DFT results

crystal; space group; case; method; remark; result; experiment
Pb3HfZr2O9; P3m1; Sn substituting for Pb (site 3 of 3), 1 in 9; HSE06; -; "calculated widest band gap in the vicinity of the Fermi level 3.767 eV; calculated E_LUMO − E_HOMO 3.767 eV"; -
Ge3Si3N8; R3; -; GW (G0W0@r2SCAN); -; "calculated widest band gap in the vicinity of the Fermi level 4.942 eV; calculated E_LUMO − E_HOMO 4.942 eV"; -
MgZnO2; P-421m; neutral Zn-on-Mg antisite (site 2 of 2), 32-atom cell; LDA; -; "calculated widest band gap in the vicinity of the Fermi level 1.574 eV; calculated E_LUMO − E_HOMO 1.574 eV"; MgZnO2 (alloy, P63mc): band gap 4.5 eV (film)
Cd3Zn3S2Se4; #6; -; HSE06; doubtful: the k-mesh, or the interpolation on it, may be too coarse; calculated widest band gap in the vicinity of the Fermi level 1.756 eV; -
1T-tin disulfide; -; Ir_Sn defect, 1 in every 9 substituted; HSE06; doubtful: a missing or small moment may come from starting with too little spin, or none; "calculated widest band gap in the vicinity of the Fermi level 2.132 eV; calculated E_LUMO − E_HOMO 0.000 eV"; undoped SnS2 (P-3m1): band gap 2.28 eV (single crystal, 300 K, indirect, XPS and IPES)
RaGa2SiSe6; #1; -; HSE06; -; "calculated widest band gap in the vicinity of the Fermi level 3.189 eV; calculated E_LUMO − E_HOMO 3.189 eV"; -
BeZn3Se4; R3m; -; r2SCAN; -; "calculated widest band gap in the vicinity of the Fermi level 2.292 eV; calculated E_LUMO − E_HOMO 2.292 eV"; -
MnHgC4N4Se4; #1; S_Se defect, 1 in every 8 substituted; LC-ωPBE; -; "calculated widest band gap in the vicinity of the Fermi level 8.095 eV; calculated E_LUMO − E_HOMO 8.095 eV; M_tot per cell 10 Bohr magnetons; maximum site-projected spin moment 4.207 Bohr magnetons"; -
Pb4SSe2Te; #10; -; HSE06; -; "calculated widest band gap in the vicinity of the Fermi level 0.612 eV; calculated E_LUMO − E_HOMO 0.612 eV"; -
In3Ga2P3Sb2; #8; -; r2SCAN; -; "calculated widest band gap in the vicinity of the Fermi level 0.351 eV; calculated E_LUMO − E_HOMO 0.351 eV"; -
Mg2SiO4 (magnesium orthosilicate); #164; Se_Si defect, 1 in every 6 substituted; DD-PBE0; -; "calculated widest band gap in the vicinity of the Fermi level 6.186 eV; calculated E_LUMO − E_HOMO 6.186 eV"; undoped Mg2SiO4 (forsterite, Pnma): band gap 8.7 eV (300 K, normal-incidence specular reflectance)
In6GaPAs6; #44; Mg_In defect (site 4 of 6), 1 in every 12 substituted; r2SCAN50; -; "calculated widest band gap in the vicinity of the Fermi level 1.377 eV; calculated E_LUMO − E_HOMO 0.000 eV"; -